First-principles data

Ti4Ir2O (space group Fd-3m); r²SCAN; shear modulus G: 92.2 GPa; E-modulus: 243 GPa; Poisson's ratio ν: 0.32; D$_{calc}$: 10 g/cm^3; bulk modulus (K): 221 GPa; universal anisotropy index (5G_V/G$_{R}$ + K$_{V}$/K$_{R}$ − 6): 0.14 [experimental value: bulk modulus 251.8 GPa]
FeAl2S4 (space group I-42m); r²SCAN; Curie–Weiss temperature: -73 K
trigonal Ba$_{2}$MgSn$_{6}$ (space group P$\bar{3}$m1); r²SCAN; mean atoms-in-molecules (AIM) charge on Ba: 1.22 e; mean atoms-in-molecules (AIM) charge on Mg: 1.43 e; mean atoms-in-molecules (AIM) charge on Sn: -0.65 e
monoclinic IrNb$_{3}$S$_{8}$ (space group C2/c); r2SCAN+rVV10; stiffness matrix element C$_{11}$: 161 GPa; stiffness matrix element C$_{12}$: 35.1 GPa; stiffness matrix element C$_{13}$: 18.8 GPa; stiffness matrix element C$_{22}$: 158 GPa; stiffness matrix element C$_{23}$: 16.9 GPa; stiffness matrix element C$_{33}$: 41.4 GPa
orthorhombic francium copper vanadium fluoride FrCuVF6 (space group Imma); r2SCAN+U; magnetic moment on the vanadium atom: 1.51 μ_B
Li4GeSe4 (space group Cmcm); r2SCAN shifted to the HSE06 gap; a-axis refractive index at 589 nm: 2.38; n$_{b}$(589 nm): 2.34; n$_{c}$(589 nm): 2.36
monoclinic KSnS$_{4}$ (space group P2$_{1}$/c); r2SCAN+rVV10 shifted to the HSE06 gap; principal index of refraction at λ = 589 nm with vibration direction 20° from c: 2.32; real part of the refractive index at 589 nm with the electric field 41° off the a axis: 2.45; n$_{b}$(589 nm): 2.56
Ca2PtAl3 (space group R-3m); r²SCAN; reflectance at 450 nm: 62 %; reflectance at 550 nm: 67 %; reflectance at 633 nm: 67 %; reflectance at 650 nm: 68 %
Zn5Ga3 (space group Cmmm); r²SCAN (remark: elastically unstable); stiffness matrix element C$_{44}$: -2.1 GPa; stiffness matrix element C$_{55}$: -5.2 GPa; stiffness matrix element C$_{66}$: -3.7 GPa
Mg2In (space group Pmmn); r²SCAN; width of the hyperbolic frequency range: 0.00 eV; avg. Im ε$_{inter}$ for λ from 800 to 2500 nm: 45
trigonal Ca$_{2}$Y (space group P$\bar{3}$m1); r²SCAN; width of the hyperbolic frequency range: 0.00 eV; avg. Im ε$_{inter}$ for λ from 800 to 2500 nm: 29
tetragonal CrPd$_{6}$Au (space group P4/mmm); r²SCAN; plasma frequency ω$_{p}$: 3.58 eV; Fermi-surface rms average of v$_{F}$: 2.60 ×10⁵ m/s; figure of merit ρ$_{0λ}$: 11.9 ×10⁻¹⁶ Ω m²; smallest principal plasma frequency: 2.72 eV; plasma frequency along the direction where it is highest: 3.94 eV; ρ$_{0λ}$ along the best axis: 10.6 ×10⁻¹⁶ Ω m²
rhombohedral PdPt$_{2}$Au (space group R$\bar{3}$m); r²SCAN (remark: metallic, and in good metals electrons carry most of the heat); B/G: 4.09; longitudinal sound velocity: 3.97 km s⁻¹; shear wave velocity: 1.70 km s⁻¹; mean sound speed: 1.93 km s⁻¹; Debye temperature T$_{D}$: 229 K; minimum lattice thermal conductivity: 0.65 W m⁻¹ K⁻¹
La2WMoC3 (space group Cm); r²SCAN; shear modulus G: 76.9 GPa; E-modulus: 195 GPa; Poisson's ratio ν: 0.26; D$_{calc}$: 8.52 g/cm^3; bulk modulus (K): 134 GPa; universal anisotropy index (5G_V/G$_{R}$ + K$_{V}$/K$_{R}$ − 6): 0.38
La5AuGe2 (space group I4/mcm); r²SCAN; shortest La–Ge bond length: 3.03 angstrom; shortest La–Au bond length: 3.11 angstrom
tetragonal Sr$_{2}$MgIr$_{4}$Ga$_{3}$ (space group P$\bar{4}$m2); r²SCAN; ΔE$_{f}$: -0.6 eV per atom
tetragonal Sc$_{4}$Au$_{5}$Al (space group P4/mmm); r²SCAN; lightness in the CIE L*a*b* color space: 76; color coordinate a*: 4; b* value: 14; CIELAB chroma C*: 14
hexagonal Ca$_{3}$AgAl$_{3}$Ge$_{2}$ (space group P$\bar{6}$2m); r²SCAN (remark: metallic, and in good metals electrons carry most of the heat); B/G: 1.22; longitudinal sound velocity: 5.78 km s⁻¹; shear wave velocity: 3.61 km s⁻¹; mean sound speed: 3.98 km s⁻¹; Debye temperature T$_{D}$: 430 K; minimum lattice thermal conductivity: 0.95 W m⁻¹ K⁻¹
LiBa2GaS4 (space group P21/m); r2SCAN+rVV10; electron mass parallel to the c-axis: 0.35 m_e; m$_{e}$* (⊥ bc): 0.49 m_e; m$_{e}$* along b: 0.79 m_e
tetragonal Pt$_{6}$InBi (space group P4/mmm); r²SCAN; Pt 5d orbital occupancy per atom: 9.0; barycentre of the filled part of the Pt 5d band referenced to the Fermi energy: -3.30 eV; In 5s orbital occupancy per atom: 1.2; barycentre of the filled part of the In 5s band referenced to the Fermi energy: -6.75 eV; In 5p orbital occupancy per atom: 2.0; barycentre of the filled part of the In 5p band referenced to the Fermi energy: -5.09 eV
orthorhombic TlPdUSe$_{3}$ (space group Cmcm); r2SCAN+rVV10 shifted to the HSE06 gap; n$_{∞}$: 4.05; high-frequency dielectric constant: 16.4; refractive index at a wavelength of 589 nm: 3.26; optical birefringence (λ → ∞): 0.641; Δn(589 nm): 0.218; E$_{onset}$ (direct absorption, α = 1/μm): 0.73 eV
cubic CuAl$_{2}$S$_{4}$ (space group Fd$\bar{3}$m); r²SCAN; average volume per atom: 17 Å³ per atom
monoclinic Y$_{4}$PTe$_{2}$S (space group P2/m); r2SCAN+rVV10; average volume per atom: 25 Å³ per atom
tetragonal CoIr$_{4}$Al$_{5}$ (space group P4/mmm); r²SCAN; shortest Co–Al bond length: 2.49 angstrom; shortest Ir–Al bond length: 2.57 angstrom
rhombohedral Y$_{2}$ZrNi$_{9}$ (space group R$\bar{3}$m); r²SCAN; compression modulus: 155 GPa
monoclinic Sr$_{6}$GaRu$_{2}$O$_{12}$ (space group C2/m); r²SCAN; orbital-resolved DOS at E$_{F}$ for Sr 4d (eV⁻¹ per Sr atom): 0.046; orbital-resolved DOS at E$_{F}$ for Ga 4s (eV⁻¹ per Ga atom): 0.00; orbital-resolved DOS at E$_{F}$ for Ga 4p (eV⁻¹ per Ga atom): 0.008; orbital-resolved DOS at E$_{F}$ for Ru 4d (eV⁻¹ per Ru atom): 1.65; orbital-resolved DOS at E$_{F}$ for O 2p (eV⁻¹ per O atom): 0.13
monoclinic Ag$_{3}$Cr(PO$_{4}$)$_{2}$ (space group C2/m); r2SCAN+U; computed band gap: 2.1 eV
orthorhombic Zr$_{6}$AgIn$_{5}$ (space group Cmmm); r²SCAN; In 5p orbital occupancy per atom: 2.3; barycentre of the filled part of the In 5p band referenced to the Fermi energy: -2.67 eV
CoNiAl2 (space group P4/mmm); r²SCAN; product of resistivity and electron mean free path along the least favourable axis: 11.3 ×10⁻¹⁶ Ω m²; current spin polarization: 53 %
monoclinic PbNp$_{2}$Br$_{8}$ (space group C2/m); r2SCAN+rVV10 shifted to the HSE06 gap; principal index of refraction at λ = 589 nm with vibration direction 41° from c: 2.02; real part of the refractive index at 589 nm with the electric field 42° off the a axis: 2.18; n$_{b}$(589 nm): 2.21
monoclinic NaVTe$_{2}$ (space group C2/m); r2SCAN+rVV10; magnetic moment on the vanadium atom: 2.13 μ_B; magnetic moment on the tellurium atom: -0.11 μ_B
orthorhombic Sr$_{2}$ScGaS$_{5}$ (space group Cmc2$_{1}$); r²SCAN; stiffness matrix element C$_{11}$: 124 GPa; stiffness matrix element C$_{12}$: 28.1 GPa; stiffness matrix element C$_{13}$: 31.0 GPa; stiffness matrix element C$_{22}$: 73.0 GPa; stiffness matrix element C$_{23}$: 41.1 GPa; stiffness matrix element C$_{33}$: 74.3 GPa